Simulation summary

Fe [Im-3m], (111) surface, 12.7 Å film; LDA; theoretical band gap 0.00 eV [expt.: bulk Fe (Im-3m): band gap 0 eV (a metal, no gap)]
tungsten disulfide, point defect Va(W)^0 in a sheet, simulation box of 36 atoms; HSE06; valence band maximum below the vacuum level 6.02 eV